C13, by material and method

β-Si3N4: expt.: 120 GPa (β) | calculated: DFT-r2SCAN 113 GPa; PET-OMat-S (machine-learned potential) 106.3 GPa; DFT-PBEsol 113.5 GPa
portlandite (Ca(OH)2): expt.: 8.4 GPa (portlandite, single crystal, Brillouin spectroscopy) | calculated: PBE0 5.4 GPa; DFT (LDA) 20.9 GPa; DFT-r2SCAN 12.1 GPa
BaFCl (P4/nmm): expt.: 31.9 GPa (sound velocities) | calculated: DFT (LDA) 45.89 GPa; SevenNet-l3i5 (machine-learned potential) 30.05 GPa
D022 TiAl3 (I4/mmm): expt.: 45.5 GPa (tetragonal, single crystal) | calculated: DFT (LDA) 48.5 GPa; DFT-HSE06 46.88 GPa; DFT-PBE 45.87 GPa
dhcp Pr (P63/mmc): expt.: 14.3 GPa (dhcp) | calculated: DFT-r2SCAN 16.1 GPa
Mo5SiB2 (I4/mcm): expt.: 197 GPa (single crystal) | calculated: DFT-r2SCAN 199 GPa
hcp Sc (P63/mmc): expt.: 29.4 GPa (α, close-packed hexagonal, single crystal, 300 K); 29.5 GPa (single crystal, 300 K) | calculated: DFT-PBEsol 29.8 GPa; DFT (LDA) 33.6 GPa; DFT-PBE 28.21 GPa
TlInSe2 (I4/mcm): expt.: 8.93 GPa (single crystal, ultrasonic pulse-echo overlap) | calculated: DFT-r2SCAN 15.25 GPa; DFT (LDA) 22.92 GPa; DFT-PBE 11.4 GPa
hexagonal KLiSO4: expt.: 22.4 GPa (at room temperature, by ultrasonic measurement, on a single crystal); 22.37 GPa (ultrasonic pulse echo overlap) | calculated: DFT-r2SCAN 24.4 GPa
brucite Mg(OH)2: expt.: 12 GPa (brucite, trigonal, single crystal, 300 K, Brillouin scattering) | calculated: DFT-PBEsol 13.7 GPa; PBE0 8.6 GPa; DFT-r2SCAN 13.2 GPa
tetragonal WSi2: expt.: 81 GPa | calculated: DFT-HSE06 99.6 GPa; r2SCANh 100 GPa; DFT-PBE 92.52 GPa
YAB (YAl3(BO3)4): expt.: 97.5 GPa (295 K, ultrasonic pulse-echo) | calculated: PBE0 97.4 GPa; DFT (LDA) 107 GPa; DFT-r2SCAN 98.5 GPa